First-principles data

Os [P63/mmc]
functional: PBE
density of states within about 0.2 eV of the Fermi level: 0.602 states/eV per atom
mean Fermi velocity: 7.683 10⁵ m/s
Drude plasma energy (mean over directions): 8.356 eV
Drude plasma energy (in the basal plane): 7.871 eV
Drude plasma energy (along c): 9.250 eV
resistivity times mean free path, ρλ (mean over directions): 5.594 10⁻¹⁶ Ω m²

ZrVC2 [P4/mmm, no. 123]
functional: PBE
density of states within about 0.2 eV of the Fermi level: 0.495 states/eV per atom
mean Fermi velocity: 3.915 10⁵ m/s

TiAl2 [P-3m1, no. 164]
functional: PBEsol
density of states within about 0.2 eV of the Fermi level: 0.935 states/eV per atom
mean Fermi velocity: 3.906 10⁵ m/s
Drude plasma energy (mean over directions): 5.444 eV
Drude plasma energy (in the basal plane): 5.804 eV
Drude plasma energy (along c): 4.643 eV
resistivity times mean free path, ρλ (mean over directions): 7.727 10⁻¹⁶ Ω m²

CdCuP [P6_3/mmc, no. 194]
functional: PBE+D3(BJ)
density of states within about 0.2 eV of the Fermi level: 0.272 states/eV per atom

B2 ZrRu, at 2 GPa
functional: PBEsol
density of states within about 0.2 eV of the Fermi level: 0.305 states/eV per atom
mean Fermi velocity: 7.056 10⁵ m/s
Drude plasma energy (mean over directions): 5.047 eV
resistivity times mean free path, ρλ (mean over directions): 15.30 10⁻¹⁶ Ω m²

D022-TiGa3 [I4/mmm], +1% biaxial strain in the (001) plane, other dimensions held
functional: rev-vdW-DF2
density of states within about 0.2 eV of the Fermi level: 0.390 states/eV per atom
mean Fermi velocity: 5.220 10⁵ m/s
energy relative to the unstrained cell: 2.313 meV/atom
mean in-plane stress, positive in tension: 2.612 GPa

AuPd2Sn [P-6m2, no. 187]
functional: PBE
density of states within about 0.2 eV of the Fermi level: 0.332 states/eV per atom
mean Fermi velocity: 6.594 10⁵ m/s

AlB2-type NbB2 [P6/mmm]
functional: RPBE
density of states within about 0.2 eV of the Fermi level: 0.333 states/eV per atom
mean Fermi velocity: 8.302 10⁵ m/s

rock-salt ZrC [Fm-3m]
functional: r2SCAN
density of states within about 0.2 eV of the Fermi level: 0.134 states/eV per atom
Drude plasma energy (mean over directions): 3.212 eV
resistivity times mean free path, ρλ (mean over directions): 32.54 10⁻¹⁶ Ω m²

rock-salt niobium carbide [Fm-3m, no. 225], +0.75% uniaxial strain along [001]
functional: r2SCAN
density of states within about 0.2 eV of the Fermi level: 0.356 states/eV per atom
mean Fermi velocity: 8.395 10⁵ m/s
Drude plasma energy (mean over directions): 7.632 eV
Drude plasma energy (in the basal plane): 7.652 eV
Drude plasma energy (along c): 7.591 eV
resistivity times mean free path, ρλ (mean over directions): 7.182 10⁻¹⁶ Ω m²

TiWVC [P6_3mc, no. 186]
functional: LDA
density of states within about 0.2 eV of the Fermi level: 1.064 states/eV per atom

body-centered cubic vanadium, +1% uniaxial strain along [001]
functional: PBE
density of states within about 0.2 eV of the Fermi level: 1.802 states/eV per atom
mean Fermi velocity: 3.877 10⁵ m/s
Drude plasma energy (mean over directions): 8.023 eV
Drude plasma energy (in the basal plane): 8.050 eV
Drude plasma energy (along c): 7.969 eV
resistivity times mean free path, ρλ (mean over directions): 3.515 10⁻¹⁶ Ω m²
experiment: unstrained V (Im-3m): plasma energy 4.9 eV (295 K, Drude fit), plasma energy 5.29 eV (from infrared Drude fit, optical), plasma energy 5.2 eV

rock-salt ScN [Fm-3m], at 6 GPa
functional: LDA
density of states within about 0.2 eV of the Fermi level: 0.036 states/eV per atom

tetragonal CsO2 [I4/mmm]
functional: LDA
density of states within about 0.2 eV of the Fermi level: 1.968 states/eV per atom
mean Fermi velocity: 1.127 10⁵ m/s
elastic constant C11: 42.34 GPa
elastic constant C12: 38.11 GPa
elastic constant C13: 6.25 GPa
elastic constant C33: 100.5 GPa

LaVBN [P4/nmm, no. 129], on the lattice of LaNiBN
functional: PBE
density of states within about 0.2 eV of the Fermi level: 0.710 states/eV per atom

hcp magnesium
functional: r2SCAN
density of states within about 0.2 eV of the Fermi level: 0.388 states/eV per atom
Drude plasma energy (mean over directions): 7.362 eV
Drude plasma energy (in the basal plane): 7.139 eV
Drude plasma energy (along c): 7.790 eV
resistivity times mean free path, ρλ (mean over directions): 10.51 10⁻¹⁶ Ω m²
resistivity times mean free path, ρλ (in the basal plane): 10.98 10⁻¹⁶ Ω m²

Mo3Cu [Pm-3m]
functional: LDA
density of states within about 0.2 eV of the Fermi level: 0.582 states/eV per atom
mean Fermi velocity: 6.209 10⁵ m/s

fluorite-type platinum dialuminide [Fm-3m, no. 225], +1.5% biaxial strain in the (110) plane
functional: PBEsol
density of states within about 0.2 eV of the Fermi level: 0.395 states/eV per atom
mean Fermi velocity: 9.800 10⁵ m/s
Drude plasma energy (mean over directions): 7.963 eV
resistivity times mean free path, ρλ (mean over directions): 8.182 10⁻¹⁶ Ω m²
mean in-plane stress, positive in tension: 2.337 GPa

A15 V3Si [Pm-3n], at 6 GPa
functional: PBEsol
density of states within about 0.2 eV of the Fermi level: 1.458 states/eV per atom

WGeSi [I4mm, no. 107]
functional: PBEsol
density of states within about 0.2 eV of the Fermi level: 0.160 states/eV per atom
mean Fermi velocity: 4.945 10⁵ m/s
shear modulus (Hill average): 167.3 GPa
Young's modulus (Hill average): 396.8 GPa
elastic constant C11: 385.1 GPa
elastic constant C12: 134.4 GPa

MoTiN2 [R3m, no. 160], on the lattice of HfTiN2
functional: r2SCAN
density of states within about 0.2 eV of the Fermi level: 0.580 states/eV per atom
mean Fermi velocity: 3.159 10⁵ m/s

TaWMo2 [Fm-3m, no. 225]
functional: PBEsol
density of states within about 0.2 eV of the Fermi level: 0.454 states/eV per atom
shear modulus (Hill average): 124.3 GPa
Young's modulus (Hill average): 324.2 GPa
elastic constant C11: 486.3 GPa
elastic constant C12: 170.7 GPa
elastic constant C44: 105.9 GPa

LaNi2B2C (lanthanum nickel borocarbide) [I4/mmm, no. 139]
functional: PBEsol
density of states within about 0.2 eV of the Fermi level: 0.373 states/eV per atom
Drude plasma energy (mean over directions): 4.671 eV
Drude plasma energy (in the basal plane): 5.001 eV
Drude plasma energy (along c): 3.931 eV
resistivity times mean free path, ρλ (mean over directions): 11.77 10⁻¹⁶ Ω m²
resistivity times mean free path, ρλ (in the basal plane): 9.945 10⁻¹⁶ Ω m²

B2 ScCd [Pm-3m, no. 221]
functional: r2SCAN
density of states within about 0.2 eV of the Fermi level: 0.841 states/eV per atom
mean Fermi velocity: 4.108 10⁵ m/s
shear modulus (Hill average): 37.28 GPa
Young's modulus (Hill average): 95.67 GPa
elastic constant C11: 95.66 GPa
elastic constant C12: 62.37 GPa